Computed values

GGA-PBEsol run on HgAg2SiS3Se (Cm) finished: lowest ω_opt(Γ) (< 0 if imaginary) = 21.06 1/cm
GGA-PBEsol run on SrZrSb2 (R-3m) finished: DOS within ~0.2 eV of EF = 0.246 states/eV per atom, avg. Fermi velocity vF = 5.973 10⁵ m/s
r²SCAN run on In3PAs2 (I-4m2) (remark: without LO-TO splitting) finished: highest-frequency Γ mode without LO–TO splitting = 303 1/cm
TM run on Ti8AgPdZn2 (I4/mmm) finished: DOS within ~0.4 eV of EF = 0.726 states/eV per atom
r²SCAN run on Ir2CdGa (Fm-3m) finished: cell volume per atom = 15.2 Å^3/atom
DD-PBE0 run on sodium hexafluorotitanate (P-31m) finished: calculated E_gap = 10.37 eV
GGA-PBEsol run on TiGdO3 (P6_3/mmc) finished: cell volume per atom = 12.8 Å^3/atom
WC run on In3Sc4N7 (I4/mmm) finished: cell volume per atom = 11.8 Å^3/atom
MS2 run on ytterbium(II) iodide (Pnnm) (remark: 4f levels left out) finished: median of the optical transition energies = 7.191 eV
HSE06 run on NaK2GeOF5 (I4mm), +2.25% biaxial strain in the (110) plane, other dimensions held finished: calculated E_gap = 5.23 eV
r²SCAN run on B2 iron monosilicide, +1% biaxial strain in the (111) plane finished: a-axis lattice constant = 2.736 Å, ρ = 6.804 g/cm^3, mean nearest-neighbor separation = 2.339 Å, shortest Fe nearest-neighbour distance = 2.339 Å, longest Fe bond length in the first coordination shell = 2.380 Å, strain perpendicular to the (111) plane = -0.919 %; vs measured: FeSi (Pm-3m): a = 2.77 Å (film, X-ray diffraction); unstrained FeSi (ε (cubic), P213): density = 6.2 g/cm³ (300 K)
mBEEF run on cadmium titanate (Pnma) finished: cell volume per atom = 11.1 Å^3/atom; vs measured: CdTiO3 (Pna21): volume = 11.03 Å³/atom (diffraction)
PBEsol+DMFT run on FeCo4Ni2Pd (Pm) finished: calculated E_gap = 0.00 eV
HSE06 run on Al5PdTb (P4/mmm) finished: C13 = 49.31 GPa, C33 = 209.5 GPa, C44 = 60.08 GPa, largest atomic spin magnetic moment = 6.089 μ_B, polycrystalline Poisson's ratio ν (Hill average) = 0.213, isotropic aggregate VP = 5.953 km s⁻¹
SG4 run on InScSe3 (R3m) (remark: doubtful: it includes the strain energy of another functional's geometry) finished: formation energy from the elements = -1.05 eV atom⁻¹
PET-OMat-S (machine-learned potential) run on Ga6AsP5 (C222), -1.6% uniaxial strain along [010] finished: cell volume per atom = 21.2 Å^3/atom
r²SCAN run on α-zinc phosphide (P4_2/nmc), -3% biaxial strain in the (001) plane finished: calculated minimum direct band gap = 0.502 eV; vs measured: unstrained Zn3P2 (P42/nmc): band gap = 1.5 eV (300 K, direct)
r²SCAN run on Cs2SI2Br4 (I4/mmm) finished: calculated minimum direct band gap = 1.395 eV
HSE06 run on La2FeIr4Pb3 (P-4m2) finished: cell volume per atom = 22.0 Å^3/atom
r²SCAN run on GaNi2Y (P6_3/mmc), -1.5% biaxial strain in the (0001) plane finished: cell volume per atom = 16.0 Å^3/atom
HSE06 run on AlNaSiSe4 (I-4) finished: calculated E_gap = 3.80 eV
r²SCAN run on CuV2Ti (P4mm) finished: calculated E_gap = 0.00 eV
r²SCAN run on indium disilicate (P2_1/m), +1.5% uniaxial strain along [100] finished: a-axis lattice constant = 5.023 Å, lattice parameter b = 7.660 Å, cell length c = 7.202 Å, ρ = 5.069 g/cm^3, mean nearest-neighbor separation = 1.715 Å, shortest In nearest-neighbour distance = 2.130 Å; vs measured: unstrained In2Si2O7 (C2/m): density = 5112 kg/m³
EAM (force field) run on Co5PtPd2 (Cmmm) finished: compression modulus = 202 GPa
HSE06 run on AuUCsSe3 (Cmcm) finished: net magnetic moment μ = 0.33 μ_B/atom
HSEsol run on tetragonal zirconium dioxide, +1.5% shear strain between [001] and [110] finished: calculated E_gap = 5.66 eV; vs measured: unstrained ZrO2 (tetragonal, P42/nmc): band gap = 5.8 eV
PET-OMAD-S+D3(BJ) (machine-learned potential) run on Se2S (P2_1), at 4 GPa (remark: doubtful) finished: cell volume per atom = 19.8 Å^3/atom
HSE06 run on γ-magnesium hydride (Pbcn), +0.8% uniaxial strain along [010] finished: longest H bond length in the first coordination shell = 1.995 Å, mean ε_trans = -0.176 %
MS-PBEl run on Y5S6 (C2/m) finished: DOS within ~0.4 eV of EF = 0.350 states/eV per atom
sX-LDA run on PtSrP6 (C2/m) finished: calculated minimum direct band gap = 0.956 eV
AM05 run on TiHf3C2S2 (P3m1) finished: DOS within ~0.4 eV of EF = 0.237 states/eV per atom
mBEEF run on Nb2S3Te, freestanding sheet, +1.6% uniaxial strain along a shortest lattice vector finished: DOS within ~0.2 eV of EF = 0.693 states/eV per atom, energy relative to the unstrained structure = 1.748 meV per atom, in-plane uniaxial stress (+ tensile, − compressive) = 1.232 N/m